Simulation summary

Within DFT (PBEsol), YScN2 in P4/mmm is found to have a VRH shear modulus G of 140.9 GPa, a VRH Young's modulus of 337.7 GPa, a c$_{11}$ of 372.4 GPa, a c$_{12}$ of 93.75 GPa, a c$_{13}$ of 90.91 GPa and a c$_{33}$ of 380.7 GPa.
Within MACE-MPA-0 (machine-learned potential), Sc$_{2}$GaAl$_{3}$N$_{6}$ in Cm is found to have a VRH shear modulus G of 70.24 GPa, a VRH Young's modulus of 182.9 GPa, a polycrystalline Poisson's ratio ν (Hill average) of 0.302, a polycrystalline longitudinal sound velocity of 8.140 km/s, a polycrystalline transverse sound velocity of 4.337 km/s and a Debye temperature (elastic) of 629.6 K.
V$_{2}$WRe in Fm-3m was studied in PET-OMat-S (machine-learned potential), where its VRH shear modulus G equals 99.50 GPa, its VRH Young's modulus equals 264.7 GPa, its c$_{11}$ equals 429.2 GPa, its c$_{12}$ equals 175.5 GPa, its c$_{44}$ equals 84.52 GPa and its polycrystalline Poisson's ratio ν (Hill average) equals 0.330.
galena (lead monosulfide) in Fm-3m (initial structure: rock salt) was studied in DFT-LDA, where its VRH shear modulus G equals 34.49 GPa, its VRH Young's modulus equals 87.86 GPa, its c$_{11}$ equals 162.5 GPa, its c$_{12}$ equals 15.77 GPa, its c$_{44}$ equals 19.69 GPa and its polycrystalline Poisson's ratio ν (Hill average) equals 0.274. In the lab, it shows a shear modulus of 33 GPa (cubic, polycrystal, 293 K, isotropic average from single-crystal data), a Young's modulus of 84 GPa (cubic, polycrystal, 293 K), a C11 of 124 GPa (galena, 298 K), a C12 of 29.8 GPa (cubic), a C44 of 25 GPa (galena, single crystal, 298 K) and a Poisson's ratio of 0.27 (cubic, polycrystal, 293 K).
Within DFT (PBEsol), anatase titanium(IV) oxide in I4$_{1}$/amd is found to have a VRH shear modulus G of 57.65 GPa, a VRH Young's modulus of 157.2 GPa, a c$_{11}$ of 359.7 GPa, a c$_{12}$ of 154.3 GPa and a c$_{13}$ of 149.5 GPa. Experiment gives TiO2 (phase not stated) a Young's modulus of 283 GPa (298 K, isotropic average from single-crystal elastic constants). Experiment gives TiO2 (rutile, P42/mnm) a shear modulus of 111.5 GPa (polycrystal, 298 K).
TlAlSb$_{2}$ in P-4m2 was studied in vdW-DF-cx, where its VRH shear modulus G equals 19.73 GPa, its VRH Young's modulus equals 51.17 GPa, its c$_{11}$ equals 72.57 GPa, its c$_{12}$ equals 21.91 GPa, its c$_{13}$ equals 32.70 GPa and its c$_{33}$ equals 58.33 GPa.
Co$_{2}$Ni$_{2}$SiGe in P3m1 was studied in PET-OMat-S (machine-learned potential), where its VRH shear modulus G equals 44.54 GPa, its VRH Young's modulus equals 124.3 GPa, its c$_{11}$ equals 311.3 GPa, its c$_{12}$ equals 216.0 GPa, its c$_{13}$ equals 103.8 GPa and its c$_{33}$ equals 326.4 GPa.
La$_{3}$Ni$_{2}$ in R-3 was studied in PET-OMat-S (machine-learned potential), where its VRH shear modulus G equals 6.78 GPa, its VRH Young's modulus equals 19.33 GPa, its c$_{11}$ equals 53.19 GPa, its c$_{12}$ equals 38.77 GPa, its c$_{13}$ equals 36.53 GPa and its c$_{33}$ equals 56.77 GPa.
potassium calcium trifluoride in Pm-3m was studied in r2SCAN meta-GGA, where its VRH shear modulus G equals 28.09 GPa, its VRH Young's modulus equals 72.08 GPa, its c$_{11}$ equals 128.8 GPa, its c$_{12}$ equals 18.70 GPa and its c$_{44}$ equals 17.26 GPa.
In$_{2}$TaNb$_{3}$Ge$_{4}$Sb$_{2}$ in I4mm was studied in SevenNet-l3i5 (machine-learned potential), where its VRH shear modulus G equals 39.48 GPa, its VRH Young's modulus equals 107.1 GPa, its c$_{11}$ equals 250.7 GPa, its c$_{12}$ equals 82.58 GPa, its c$_{13}$ equals 85.14 GPa and its c$_{33}$ equals 148.9 GPa.
Within PET-OMat-S (machine-learned potential), barium iron tantalate in P4/mmm (remark: not the ground state) is found to have a VRH shear modulus G of 91.60 GPa, a VRH Young's modulus of 226.3 GPa, a c$_{11}$ of 291.1 GPa, a c$_{12}$ of 91.13 GPa, a c$_{13}$ of 86.88 GPa and a c$_{33}$ of 194.0 GPa.
Within PBE+D3(BJ), WMoS$_{2}$Te$_{2}$ in P-6m2 is found to have a VRH shear modulus G of 42.15 GPa, a VRH Young's modulus of 101.8 GPa, a c$_{11}$ of 179.3 GPa, a c$_{12}$ of 54.50 GPa, a c$_{13}$ of 13.40 GPa and a c$_{33}$ of 70.34 GPa.
Within PET-OMat-S (machine-learned potential), TaGeC$_{2}$ in P3m1 is found to have a VRH shear modulus G of 73.59 GPa, a VRH Young's modulus of 193.8 GPa, a c$_{11}$ of 290.8 GPa, a c$_{12}$ of 97.34 GPa, a c$_{13}$ of 119.5 GPa and a c$_{33}$ of 345.0 GPa.
Within DFT (PBEsol), hafnium zirconate in P-4m2 is found to have a VRH shear modulus G of 75.01 GPa, a VRH Young's modulus of 199.9 GPa, a c$_{11}$ of 387.1 GPa, a c$_{12}$ of 234.4 GPa and a c$_{13}$ of 68.18 GPa.
Within DFT (PBEsol), cubic barium metastannate in Pm-3m is found to have a VRH shear modulus G of 96.31 GPa, a VRH Young's modulus of 238.2 GPa, a polycrystalline Poisson's ratio ν (Hill average) of 0.237, a polycrystalline longitudinal sound velocity of 6.231 km/s and a polycrystalline transverse sound velocity of 3.659 km/s. As measured, it has a shear modulus of 99.9 GPa (polycrystal, 95% dense, ultrasonic pulse-echo), a Young's modulus of 244 GPa (ceramic, 298 K, 95% dense), a Poisson's ratio of 0.22 (cubic, ceramic), a longitudinal speed of sound of 6.373 km/s (polycrystal, 95% dense, ultrasonic pulse-echo) and a transverse speed of sound of 3333 m/s (cubic, single crystal, 298 K).
Within PET-OMAD-S (machine-learned potential), Au$_{6}$GaSb in Pmm2 (remark: doubtful: it relaxed to a cell whose proportions differ from the given one's by over 8%) is found to have a VRH shear modulus G of 12.41 GPa, a VRH Young's modulus of 36.01 GPa, a polycrystalline Poisson's ratio ν (Hill average) of 0.451, a polycrystalline longitudinal sound velocity of 2.949 km/s, a polycrystalline transverse sound velocity of 0.880 km/s and a Debye temperature (elastic) of 114.4 K.